Simulation summary

BLYP gives O₆SrW₂ (space group C2/m) ((001)-plane biaxial strain: -1%) a mean atomic volume of 14.8 Å3/atom.
PBEsol predicts that CdCl₆Na₂Pb (space group R3) ([1-100] axis strained uniaxially by +0.5%) has a static dielectric constant κ of 10.4.
r2SCAN gives TiAu2Al (space group P63/mmc) a density of states N(E) averaged over approximately EF ± 0.2 eV of 0.637 states/eV per atom.
r2SCAN predicts that C₂InPdTi₄ (space group P-6m2) (same cell size and shape as Ti₄CuInC₂) has a ρab (phonon-limited, 300 K) of 45.53 micro-ohm cm, an e-ph resistivity at 300 K (I ∥ c) of 159.6 micro-ohm cm, an electron-phonon interaction constant lambda of 0.996 and an electron mean free path λ (300 K) of 3.598 nm.
PBEsol predicts that tetragonal lead titanium oxide (space group P4mm) ((100)-plane biaxial strain: +3%) has a min. optical phonon freq. at Γ (imag. as negative) of 90.95 cm^-1, an isotropic average of the lattice thermal conductivity tensor at 300 K of 3.873 W/(m·K), a lattice thermal conductivity perpendicular to the c axis at 300 K of 4.572 W/(m·K), a lattice thermal conductivity κL along c at 300 K of 2.476 W/(m·K) and a directionally averaged lattice thermal conductivity at 300 K without isotope scattering of 3.881 W/(m·K). Experimentally, unstrained PbTiO3 (P4mm) has a thermal conductivity of 2 W/(m K) (single crystal) and a thermal conductivity of 5.03 W/(m K) (300 K).
LDA predicts that Au₂MgScSi₂ (space group P-6m2) has a density of states N(E) averaged over approximately EF ± 0.2 eV of 0.331 states/eV per atom.
rMS-RPBEl gives RbAg3Te2 (space group P-3m1) (+0.8% biaxial strain in the (0001) plane) a calculated minimum direct energy gap of 2.421 eV.
SevenNet-0 (machine-learned potential) gives MoNScSn (space group P-6m2) a G_VRH of 48.70 GPa, an aggregate Young's modulus Y (VRH) of 134.0 GPa, an elastic stiffness coefficient c11 of 236.3 GPa, an elastic stiffness coefficient c12 of 141.6 GPa, an elastic stiffness coefficient c13 of 148.3 GPa and an elastic stiffness coefficient c33 of 266.9 GPa.
r2SCAN gives C₄MoTi₃ (space group I4/mmm) a density of states N(E) averaged over approximately EF ± 0.2 eV of 0.289 states/eV per atom.
HSE06 predicts that strontia (space group P4/nmm) has a calculated band-gap energy of 5.00 eV. Measurements on SrO (rocksalt, Fm-3m) find a band gap of 6.1 eV (powder, O K-edge XES and XAS).
HSE06+D3(BJ) gives LiSeS7 (space group Cm) a mean atomic volume of 19.9 Å3/atom.
HISS+SOC predicts that In4Al3Sb4As3 (space group R3m) (remark: doubtful: the gap is so narrow that the bands may be crossed or inverted) has a calculated band-gap energy of 0.14 eV.
LDA gives copper gallium selenide (space group P3m1) (remark: doubtful) an average Fermi velocity of 2.743 10⁵ m/s.
r2SCAN gives CsF₆LiPd (space group P312) (remark: doubtful) a hole effective mass mh* harmonically averaged over directions of 5.934 m0.
r2SCAN gives La3As2S (space group Immm) a mean atomic volume of 28.4 Å3/atom.
r2SCAN predicts that Al₂GaP₃ (space group I-4m2) ((001)-plane biaxial strain: -1%) has a min. optical phonon freq. at Γ (imag. as negative) of 108.8 cm^-1, an isotropic average of the lattice thermal conductivity tensor at 300 K of 48.88 W/(m·K), a lattice thermal conductivity perpendicular to the c axis at 300 K of 54.55 W/(m·K) and a directionally averaged lattice thermal conductivity at 300 K without isotope scattering of 50.05 W/(m·K).
r2SCAN predicts that anticotunnite lithia ([010] axis strained uniaxially by -0.5%) has an E(ε) − E(0) of 0.098 meV per atom and a longitudinal stress in uniaxial tension (+) or compression (−) of -0.833 GPa.
rSCAN predicts that Co₃Fe₂Sn (space group P-3m1) has a magnetization M of 1.83 μ_B/atom.
PET-OMAD-S (machine-learned potential) predicts that magnesium metavanadate (space group C2/m) has a mean atomic volume of 13.1 Å3/atom. Measurements on it find a volume of 11.28 Å³/atom (diffraction).
HSE06 gives Al₄AsIn₂P₃Sb₂ (space group C2) a mean nearest-neighbour (NN) distance of phosphorus for a coordination number of 4 of 2.450 angstrom and a mean nearest-neighbour (NN) distance of arsenic for a coordination number of 4 of 2.550 angstrom.
WC gives FeSi-type GeRu (remark: without LO-TO splitting) a highest phonon wavenumber at q = 0 (without LO–TO splitting) of 303 cm^-1.
PET-OMat-S (machine-learned potential) predicts that La2Ru4ZnSi3 (space group P-4m2) (remark: without LO-TO splitting) has a highest phonon wavenumber at q = 0 (without LO–TO splitting) of 355 cm^-1.
WC gives ordered In₀.₅Al₀.₅Sn (space group P4/mmm) (remark: doubtful) an average Fermi velocity of 10.47 10⁵ m/s.
PBEsol predicts that α-germanium monotelluride (strained +2.25% in shear between [0001] and [1-100]) has a min. optical phonon freq. at Γ (imag. as negative) of 70.07 cm^-1.